| Formula | Symmetry | Case | observed | Functional | Result |
|---|---|---|---|---|---|
| chromium silicon telluride | R-3 | bismuth incorporated on the silicon sublattice, 1 of 6 replaced | - | PBE+D3(BJ) | lattice constant a 6.785 Å; lattice constant c 19.92 Å; mean distance from the doped site to its 4 nearest neighbours 2.922 Å; change in volume per atom 1.737 % |
| PtTi | - | thin film exposing the (100) face, thickness: approx. 9 Å | - | PBE | lattice constant a 2.774 Å; lattice constant b 4.884 Å; mean distance to the nearest neighbour 2.683 Å; height between the outermost atoms 7.005 Å |
| Al₃In₂ScN₆ | P31m | - | - | PBEsol | lattice constant a 5.685 Å; lattice constant c 5.435 Å; density 4.798 g/cm³; mean distance to the nearest neighbour 1.948 Å; shortest distance between two atoms 1.873 Å |
| Ge₂PbC₃ | P3m1 | - | - | rev-vdW-DF2 | lattice constant a 2.998 Å; lattice constant c 11.14 Å; density 7.439 g/cm³; mean distance to the nearest neighbour 1.962 Å; mean spacing of the layers 11.14 Å |
| Ba2Pd7Hg3O14 | C2/m | - | - | PBE | lattice constant a 10.77 Å; lattice constant b 6.438 Å; lattice constant c 10.97 Å |
| GaIn₃Sb₄ | P-43m | hafnium incorporated on the gallium sublattice, 1 of 4 replaced | - | PBEsol | lattice constant a 6.452 Å; mean distance from the doped site to its 4 nearest neighbours 2.786 Å; change in volume per atom 1.483 % |
| Ge₇Si | R3m | - | - | r²SCAN | lattice constant a 3.990 Å; lattice constant c 39.03 Å |
| B20 nickel monosilicide | P2₁3 | - | - | PBE | lattice constant a 4.518 Å |
| Au₄Ti | I4/m | - | a = 6.46, c = 3.975 Å (D1a) | LDA | lattice constant a 6.417 Å; lattice constant c 3.929 Å |
| iron phosphorus trisulfide | C2/m | chlorine incorporated on the sulfur sublattice (site 1 of 2), 5.56% Cl-doped | - | rev-vdW-DF2 | lattice constant a 5.833 Å; lattice constant b 10.26 Å; lattice constant c 6.641 Å; mean distance from the doped site to its nearest neighbour 2.113 Å; change in volume per atom 2.606 % |
| delafossite copper indium oxide | R-3m | - | a = 3.29, c = 17.39 Å (3-layer polytype, powder) | PBEsol | lattice constant a 3.310 Å; lattice constant c 17.31 Å |
| Al₃Ga₂ | C2/m | lithium incorporated on the gallium sublattice, 1 of 12 replaced | - | PBE | lattice constant a 9.407 Å; lattice constant b 2.908 Å; lattice constant c 7.164 Å; mean distance from the doped site to its 12 nearest neighbours 2.869 Å; change in volume per atom -0.921 % |